Computed values

When ordered In0.8Ga0.2As [Imm2] (lattice parameters set to In4GaP5 values) is calculated with DFT-PBEsol, the computed minimum direct band gap is 0.240 eV. As measured, In0.8Ga0.2As (alloy, zinc blende, F-43m) has a band gap of 0.52 eV (film, 300 K, photoluminescence). When HgGa4As4Se [R3m] is calculated with DFT-HSE06, the computed minimum direct band gap is 0.896 eV. When CsHO [Cmc2_1] (-3% equibiaxial strain in (001)) is calculated with DD-r²SCANH, the computed minimum direct band gap is 7.607 eV. We ran rSCAN on Li2TlPBr6 [R-3] and found that its computed minimum direct band gap is 2.383 eV. We ran DFT-PBEsol on Cu2CdTiSTe3 [Cm] and found that its computed minimum direct band gap is 0.423 eV. We ran optB86b-vdW+U on BaV2PdO8 [P-3] (+2% equibiaxial strain in (11-20)) and found that its computed minimum direct band gap is 1.911 eV. We ran DFT-r2SCAN on AgPbSeI [R3m] and found that its computed minimum direct band gap is 1.861 eV. We ran HSE06+D3(BJ) on hexagonal GaS (under uniaxial strain of -2.25% in the [0001] direction, other dimensions fixed) and found that its computed minimum direct band gap is 2.619 eV. In experiments on unstrained GaS (P63/mmc), the smallest direct gap is 2.83 eV (single crystal, 298 K, peak position, possibly excitonic, reflection peak). We ran HSEsol on CaSnCl4 [C2/m] (lattice parameters set to CaSnBr4 values) and found that its computed minimum direct band gap is 4.010 eV. When RbTaSI4 [C2] (lattice parameters set to RbTaSBr4 values) is calculated with DD-r²SCANH, the computed minimum direct band gap is 1.909 eV. We ran SOGGA11 on Au5BiF8 [C2/m] and found that its computed minimum direct band gap is 1.166 eV. We ran r²SCANh on BaNiO3 [P6_3mc] (-1% equibiaxial strain in (0001)) and found that its computed minimum direct band gap is 2.707 eV. We ran RS-DDH on CsIrSe2 [P-3m1] (lattice parameters set to CsIrS2 values) and found that its computed minimum direct band gap is 2.058 eV. When wurtzite ZnO [P6_3mc] (+1.2% equibiaxial strain in (10-10)) is calculated with DD-r²SCANH, the computed minimum direct band gap is 3.231 eV. In experiments on unstrained ZnO (P63mc), the band gap is 3.44 eV. When SrMgTi2SnO8 [Cm] is calculated with SCAN0, the computed minimum direct band gap is 5.899 eV. When LiNbO2 [P6_3/mmc] is calculated with SOGGA, the computed minimum direct band gap is 1.675 eV.